Task: estimate the DFT (r2SCAN) result for Ti3Ru2Cu [No. 139] (I4/mmm site ordering, fraction of unlike pairs = 67%).
Answer: energy of formation -0.56 eV/atom

Q: What does DFT-PBEsol give for ZrAgGa [No. 194]?
A: The energy of formation is -0.37 eV/atom.

Task: estimate the r2SCAN+D3(BJ) result for YInCl6 [No. 12].
Answer: energy of formation -2.04 eV/atom

Q: What does LAK give for TiPtS3Te [No. 156] (remark: doubtful: it includes the strain energy of another functional's geometry)?
A: The energy of formation is -0.88 eV/atom.

Q: What does SevenNet-0 (machine-learned potential) give for ordered GeS1.25Te0.75 [No. 156] (remark: doubtful: it includes the strain energy of another functional's geometry)?
A: The energy of formation is -0.12 eV/atom.

Task: estimate the DFT-PBEsol result for Ca4AsSe2Cl [No. 139].
Answer: energy of formation -1.87 eV/atom

Q: What does rev-vdW-DF2 give for CaS2C2O6Cl6 [R-3]?
A: The energy of formation is -1.15 eV/atom.

Q: What does DFT (r2SCAN) give for ordered Cd0.75Zn0.25O [No. 65]?
A: The energy of formation is -1.29 eV/atom.

Task: estimate the DFT-PBEsol result for SrMgLa2O5 [No. 71].
Answer: energy of formation -3.12 eV/atom

Q: What does LAK give for wadsleyite (Mg2SiO4) [No. 74] (remark: doubtful: it includes the strain energy of another functional's geometry)?
A: The energy of formation is -3.10 eV/atom.
Experiment gives it a formation enthalpy of -2147 kJ/mol, or -3.179 eV/atom (powder, 298 K, drop-solution calorimetry).

Task: estimate the SG4 result for HfIr8 [No. 139].
Answer: energy of formation -0.25 eV/atom

Q: What does r2SCAN+D3(BJ) give for C10H18Br2N4O2Sn [No. 2]?
A: The energy of formation is -0.33 eV/atom.

Q: What does DFT (LDA) give for Ta3NbW2Ag2 [No. 25] (remark: doubtful: it includes the strain energy of another functional's geometry)?
A: The energy of formation is 0.18 eV/atom.

Task: estimate the AM05 result for Ni2AgIn4 [R-3m].
Answer: energy of formation -0.05 eV/atom

Task: estimate the PET-MAD-S 1.6 (machine-learned potential) result for CaAg2S2 [No. 164].
Answer: energy of formation -1.06 eV/atom

Task: estimate the DFT (r2SCAN) result for ZnSiPAs [No. 9].
Answer: energy of formation -0.34 eV/atom

Task: estimate the mBEEF result for PtCuGaMg [F-43m].
Answer: energy of formation -0.58 eV/atom

Task: estimate the hybrid DFT (HSE06) result for Cd2Hg5S7 [No. 160] (remark: doubtful: it includes the strain energy of another functional's geometry).
Answer: energy of formation -0.36 eV/atom

Q: What does r2SCAN+rVV10 give for InAlS2 [I-42d]?
A: The energy of formation is -0.92 eV/atom.

Task: estimate the DFT (r2SCAN) result for RhAgCuAl5 [No. 156].
Answer: energy of formation -0.33 eV/atom

Task: estimate the rev-vdW-DF2 result for TiGeSeTe3 [No. 36].
Answer: energy of formation -0.46 eV/atom

Q: What does rev-vdW-DF2 give for PS3F [No. 7]?
A: The energy of formation is -0.72 eV/atom.

Q: What does AM05 give for RuAsSe [No. 4] (remark: doubtful: it includes the strain energy of another functional's geometry)?
A: The energy of formation is -0.44 eV/atom.

Task: estimate the RPA@r2SCAN result for SiO2 [No. 141].
Answer: energy of formation -2.87 eV/atom
In experiments on SiO2 (α), the formation enthalpy is -910.7 kJ/mol, or -3.146 eV/atom (single crystal, 298.15 K, calorimetry).